First-principles data

Q: What does DFT-PBEsol give for InGa2As3 in C222?
A: The volume per atom is 24.4 Å^3/atom.

Task: estimate the DFT-PBEsol result for cubic Ba3InO in Pm-3m, cubic.
Answer: volume per atom 31.8 Å^3/atom

Task: estimate the HSE03 result for tetragonal CuTa8 in I4/mmm, tetragonal.
Answer: volume per atom 17.5 Å^3/atom

Q: What does TM give for monoclinic AuCl2CsIRb3 in Pm, monoclinic?
A: The volume per atom is 41.5 Å^3/atom.

Q: What does DFT (r2SCAN) give for orthorhombic AsBiK2Na4 in Pmm2, orthorhombic?
A: The volume per atom is 32.9 Å^3/atom.

Task: estimate the DFT (LDA) result for Ti4InSiN2 in P-6m2.
Answer: volume per atom 12.7 Å^3/atom

Q: What does DFT-PBEsol give for tetragonal GeSi4Sn in I-4m2, tetragonal (-1.5% biaxial strain in the (001) plane)?
A: The volume per atom is 22.1 Å^3/atom.

Q: What does hybrid DFT (HSE06) give for tetragonal CuMoTi2 in P4/mmm, tetragonal?
A: The volume per atom is 15.2 Å^3/atom.

Task: estimate the DFT-PBEsol result for Lu3RhNi2 in P4/mmm.
Answer: volume per atom 17.5 Å^3/atom

Q: What does PET-OMat-S (machine-learned potential) give for monoclinic AgCu2Ni in P2/m, monoclinic?
A: The volume per atom is 13.0 Å^3/atom.

Task: estimate the DFT (LDA) result for tetragonal PdRh2 in I4/mmm, tetragonal.
Answer: volume per atom 13.6 Å^3/atom

Task: estimate the DFT-PBEsol result for CoTiO3 in R-3.
Answer: volume per atom 9.9 Å^3/atom
In the lab, it shows a volume of 10.31 Å³/atom (diffraction).

Q: What does DFT (LDA) give for tetragonal PtTiZr2 in P4/mmm, tetragonal?
A: The volume per atom is 18.1 Å^3/atom.

Q: What does hybrid DFT (HSE06) give for orthorhombic RhW in Pmma, orthorhombic?
A: The volume per atom is 14.4 Å^3/atom.

Task: estimate the DFT (r2SCAN) result for orthorhombic Li3Na3Po2Te in Imm2, orthorhombic (+2.25% uniaxial strain along [001]).
Answer: volume per atom 29.8 Å^3/atom

Q: What does PET-MAD-S 1.6 (machine-learned potential) give for cubic CsRbS in F-43m, cubic?
A: The volume per atom is 42.3 Å^3/atom.